DFT results

Crystal, Space group, Case, Functional, Remark, Result, lab value
orthorhombic CoCuGeS₄, "Imma, #74", -, r2SCAN, -, "max. phonon frequency 418 cm⁻¹; average phonon frequency 253 cm⁻¹; equivalent Debye temperature for the first phonon frequency moment 486 K; widest phononic band gap 0 cm⁻¹; ZPE 47.1 meV per atom; constant-volume specific heat (Cv, 298 K) 0.471 kJ/(kg K)", -
BS2, P21/c, holes, r²SCAN + spin-orbit coupling, -, Seebeck coefficient at 900 K and a carrier concentration of 1e+18 cm⁻³ 773 μV K⁻¹; Seebeck coefficient at 900 K and a carrier concentration of 1e+19 cm⁻³ 575 μV K⁻¹; Seebeck coefficient at 900 K and a carrier concentration of 1e+20 cm⁻³ 376 μV K⁻¹; Seebeck coefficient at 900 K and a carrier concentration of 1e+21 cm⁻³ 174 μV K⁻¹, -
Sr4NiO6, R-3c, -, r²SCAN+U, -, static dielectric constant κ 15.2, -
monoclinic SrHfAs₂O₈, "C2/m, #12", p-type transport, r²SCAN + spin-orbit coupling, -, Seebeck coefficient at 600 K and a carrier concentration of 1e+18 cm⁻³ 798 μV K⁻¹; Seebeck coefficient at 600 K and a carrier concentration of 1e+19 cm⁻³ 600 μV K⁻¹; Seebeck coefficient at 600 K and a carrier concentration of 1e+20 cm⁻³ 401 μV K⁻¹; Seebeck coefficient at 600 K and a carrier concentration of 1e+21 cm⁻³ 202 μV K⁻¹, -
orthorhombic Ag₂BaGeS₄, "I222, #23", -, r2SCAN, -, C11 104 GPa; C12 42.7 GPa; C13 34.0 GPa; C22 49.9 GPa; C23 25.4 GPa; C33 54.7 GPa, -
cubic Ag₃AsS₄, "P4̄3n, #218", -, r2SCAN, has imaginary modes, static dielectric constant κ 13.7, -
hexagonal GaBaAsO, "P6₃mc, #186", -, r2SCAN, -, highest longitudinal-optic (LO) polar mode frequency 636 cm⁻¹, -
monoclinic CoNiY₂O₆, "P2₁/c, #14", temp. 300 K, r²SCAN+U, -, phononic part of the thermal conductivity for heat flow along the crystallographic a axis 7.2 W m-1 K-1; lattice thermal conductivity κl in the b direction 6.9 W m-1 K-1; κph ∥ c 8.0 W m-1 K-1, -
Sr(BrO3)2, Cc, -, HSE06, -, clamped-ion dielectric permittivity ε(∞) 2.78; refraction index 1.67; birefringence 0.047; R (below Eg) 0.063; electronic polarizability volume 12.8 Å³ per formula unit, -
HoP, Fm-3m, -, HSE06, -, intrinsic carrier density at 300 K 2.4e+20 cm⁻³; intrinsic carrier density at 600 K 2.5e+20 cm⁻³; intrinsic carrier density at 900 K 2.7e+20 cm⁻³, -
tetragonal SnBeN₂, "I4̄2d, #122", -, r2SCAN, -, clamped-ion dielectric permittivity ε(∞) 6.12; ionic contribution to the dielectric constant 5.48; refraction index 2.47; birefringence 0.045; R (below Eg) 0.180; electronic polarizability volume 6.63 Å³ per formula unit, -
Nb2GaC MAX phase, P63/mmc, at 600 K, r2SCAN, "metallic, and in good metals electrons carry most of the heat; by r2SCAN, their part is 31 W/(m K) at 300 K; the lattice part leaves out scattering by electrons, so may be too high", phononic part of the thermal conductivity for heat flow along the crystallographic a axis 8.6 W m-1 K-1; lattice thermal conductivity κl in the b direction 8.6 W m-1 K-1; κph ∥ c 6.1 W m-1 K-1, -
tetragonal WSc₂O₆, "P4₂/mnm, #136", -, r2SCAN, without LO-TO splitting, highest-frequency Γ mode without LO–TO splitting 863 cm⁻¹, -
cubic IrTaSi, "F4̄3m, #216", temp. 300 K, r2SCAN, -, phonon frequency below which 50% of the heat is carried 73 cm⁻¹; phonon frequency below which 90% of the heat is carried 142 cm⁻¹, -
rhombohedral CdBi₂PbO₆, "R3, #146", -, r2SCAN, without LO-TO splitting, highest-frequency Γ mode without LO–TO splitting 550 cm⁻¹, -
monoclinic TiMgSiO₅, "Cc, #9", -, r2SCAN, signs depend on the cell's orientation, SHG coefficient d33 9.94 pm/V; SHG coefficient d13 -3.94 pm/V; SHG coefficient d31 3.33 pm/V; SHG coefficient d12 0.95 pm/V; SHG coefficient d32 0.84 pm/V; SHG coefficient d11 -0.59 pm/V, -
C15 LaMg2, Fd-3m, -, r2SCAN, -, resistivity ρ at 300 K 54.0 uOhm cm, -
hexagonal BeLiSb, "P6₃mc, #186", conduction electrons, r²SCAN + spin-orbit coupling, "The undoped crystal's own electrons and holes change the coefficient by 10 μV/K or more up to 10¹⁸ per cm³ at 900 K, and the second set's often at heavier doping and lower temperature too. Those values hang on the gap, and on giving electrons and holes the same relaxation time. r2SCAN usually makes a gap too narrow. HSE06 gives these bands a gap of 1.12 eV", peak τ-scaled power factor σS²/τ at 300 K 25 ×10¹⁰ W/(m K² s); peak τ-scaled power factor σS²/τ at 600 K 89 ×10¹⁰ W/(m K² s); peak τ-scaled power factor σS²/τ at 900 K 170 ×10¹⁰ W/(m K² s), -
tetragonal FeCa₂O₃Br, "P4/nmm, #129", -, r²SCAN+U+rVV10, has imaginary modes, most negative phonon frequency -105 cm⁻¹; max. phonon frequency 757 cm⁻¹; frequency of the highest longitudinal optical (LO) mode at the Γ point 751 cm⁻¹, -
monoclinic TiHf₂S₆, "C2/m, #12", temp. 300 K, r²SCAN+rVV10, -, phononic part of the thermal conductivity for heat flow along the crystallographic a axis 2.5 W m-1 K-1; lattice thermal conductivity κl in the b direction 5.9 W m-1 K-1; κph ∥ c 3.6 W m-1 K-1, -
Al(OH)2Br·2H2O, C2/c, -, r²SCAN+rVV10, -, enthalpy of formation -1.49 eV/atom, -
Ba(OH)2, P21/c, holes, HSE06 + spin-orbit coupling, "The holes are so heavy that they may hop rather than move in bands, which the calculation assumes", Seebeck coefficient at 600 K and a carrier concentration of 1e+18 cm⁻³ 758 μV K⁻¹; Seebeck coefficient at 600 K and a carrier concentration of 1e+19 cm⁻³ 560 μV K⁻¹; Seebeck coefficient at 600 K and a carrier concentration of 1e+20 cm⁻³ 362 μV K⁻¹; Seebeck coefficient at 600 K and a carrier concentration of 1e+21 cm⁻³ 173 μV K⁻¹, -
alpha-BeSO₄, -, -, r2SCAN, -, V/N 11.6 Å^3/atom, volume = 11.59 Å³/atom (diffraction)
triclinic Er₂CuS₂O₁₄Te₂, "P1̄, #2", temp. 600 K, r2SCAN, -, median mean free path of heat-carrying phonons 7.5 nm; median group velocity of heat-carrying phonons 2.3 km s⁻¹; median relaxation time τ of the heat carriers 3.2 ps, -
cubic NiSi₂, "Fm3̄m, #225", -, r2SCAN, -, electron-phonon interaction constant λel-ph 0.27; share of the total EPC constant due to the three lowest-frequency phonon branches 74 %; SC transition temperature (Tc) 0.00 K; anisotropic superconducting transition temperature 0.00 K; electronic heat capacity coefficient renormalised by electron-phonon coupling 2.4 mJ/(K² mol of formula units); Fermi-level density of states g(EF) summed over spin 0.27 per eV per atom, -
trigonal FeMg₂SrH₈, "P3̄m1, #164", temp. 300 K, r2SCAN, -, lattice heat conductivity 7.1 W m-1 K-1; lattice contribution to thermal conductivity in the isotopically pure limit 7.3 W m-1 K-1; κ_lat (grain size 100 nm) 4.9 W m-1 K-1; lattice component of thermal diffusivity 3.5 mm²/s; isochoric heat capacity per unit volume 2.05 MJ/(m³ K); heat-capacity-weighted relative anharmonic linewidth (% of phonon frequency) 2.7, -
tetragonal AlGaZnS₄, "I4̄, #82", -, r2SCAN, -, root-mean-square displacement of Zn along one axis at 0 K 0.048 Å; root-mean-square displacement of Ga along one axis at 0 K 0.043 Å; root-mean-square displacement of Al along one axis at 0 K 0.051 Å; root-mean-square displacement of S along one axis at 0 K 0.051 Å, -
cubic ZnBa₂TeO₆, "Fm3̄m, #225", -, r2SCAN, -, clamped-ion dielectric permittivity ε(∞) 4.28; ionic contribution to the dielectric constant 14.1; refraction index 2.07; birefringence 0.000; R (below Eg) 0.121; electronic polarizability volume 16.9 Å³ per formula unit, -
orthorhombic AlCr₃B₄, "Pmmm, #47", -, r2SCAN, -, root-mean-square displacement of Cr along one axis at 298 K 0.050 Å; root-mean-square displacement of Al along one axis at 298 K 0.062 Å; root-mean-square displacement of B along one axis at 298 K 0.059 Å, -
orthorhombic ordered Mg₀.₂₅Cd₀.₇₅Te, "Amm2, #38", -, r2SCAN, -, Fröhlich polaron binding energy Ep (hole) 18 meV; Fröhlich binding energy for electrons 8 meV, -
orthorhombic K₂P₃, "Fddd, #70", -, r²SCAN and r²SCAN+rVV10, -, clamped-ion dielectric permittivity ε(∞) 4.61; ionic contribution to the dielectric constant 2.78; refraction index 2.15; birefringence 0.372; R (below Eg) 0.133; electronic polarizability volume 18.3 Å³ per formula unit, -
orthorhombic MgLaB₃O₇, "Cmme, #67", -, r2SCAN, -, enthalpy of formation -3.02 eV/atom, -